- InBN2 (P3m1): PW91 hole effective mass (harmonic mean over directions) 0.391 m_0
- Al1 Au2 In3 Sb6 (C222), using the In3Ga2AlSb6 cell parameters: HSEsol calculated band gap 0.00 eV
- Be1 Mg1 O2 (P3m1), +1% uniaxial deformation along [1-100]: PBEsol static relative permittivity 10.9
- Bi1 La1 Li3 P1 (P3m1): PBE calculated band gap 0.21 eV
- In1 N1 P1 Tl1 (R3m), pressure: 3 GPa: PBEsol (remark: doubtful) average vF 4.034 10⁵ m/s
- GeSi3 (Cm), +1.5% uniaxial strain along [100], other dimensions held: HSE06@PBE calculated band gap 1.05 eV
- HfZrCr3N5 (Imm2): PBE net magnetization 0.78 Bohr magnetons per atom
- gallium(III) antimonide (I-4m2), -2.25% uniaxial deformation along [110]: PBEsol average transverse strain 0.534 %
- Ge5 Mn1 O14 Sr3 (P321): PBE+U E_form -2.53 eV/atom
- Co13 Fe4 Pr1 Tm1 (R3m): PBE unit-cell edge length a 8.355 Å, c lattice constant 12.23 Å
- C3 Ta2 Zr1 (P-3m1): SevenNet-0 (machine-learned potential) E_form -0.75 eV/atom
- CsRbFCl (P4/mmm): PBEsol electron band mass 0.46 m_0
- ordered PbTe0.5S0.5 (R-3m), (0001) in-plane biaxial strain of -1.5%: PBE calculated minimum direct band gap 0.607 eV
- C1 N1 Ti1 V1 (R3m): r2SCAN average volume per atom 9.3 Å³/atom
- stannic oxide (P63mc): r2SCAN+D3(BJ) average volume per atom 12.9 Å³/atom [experimental value: SnO2 (P42/mnm): volume = 11.91 Å³/atom (diffraction)]
- zinc-blende GeC (F-43m): PBE0@PBE calculated band gap 3.01 eV